{"formula": "TlCu₂TaTe₄", "sg": "Ama2", "xc": "r2SCAN+rVV10", "volume [Å³/atom]": 29.4}
{"formula": "CrF₂", "sg": "Pnma", "xc": "r2SCAN+U", "volume [Å³/atom]": 14.4, "observed": "CrF2 (P21/c): volume = 12.96 Å³/atom (diffraction)"}
{"formula": "MgPd₂Sn", "sg": "Fm3̄m", "xc": "r2SCAN", "volume [Å³/atom]": 16.7}
{"formula": "δ-Sb₂Te", "xc": "r2SCAN+D4", "volume [Å³/atom]": 31.0}
{"formula": "Cs₂HgCd₄SnSe₈", "sg": "C2/c", "xc": "r2SCAN+rVV10", "volume [Å³/atom]": 32.0}
{"formula": "TlTiS₂", "sg": "P6₃/mmc", "xc": "r2SCAN", "volume [Å³/atom]": 21.4}
{"formula": "LaY(BO₃)₂", "sg": "P2₁/c", "xc": "r2SCAN", "volume [Å³/atom]": 11.7}
{"formula": "LaAlWO6", "sg": "P312", "xc": "r2SCAN", "volume [Å³/atom]": 12.8}
{"formula": "CaBi₆S₄", "sg": "P3̄m1", "xc": "r2SCAN", "volume [Å³/atom]": 30.4}
{"formula": "Sr₃LaP₃", "sg": "R3c", "xc": "r2SCAN+rVV10", "volume [Å³/atom]": 27.7}
{"formula": "La₃Ti₂Ge₄N₁₁", "sg": "P4", "xc": "r2SCAN", "volume [Å³/atom]": 14.6}
{"formula": "Bi₄SeS₂", "sg": "R3̄m", "xc": "r2SCAN+rVV10", "volume [Å³/atom]": 29.1}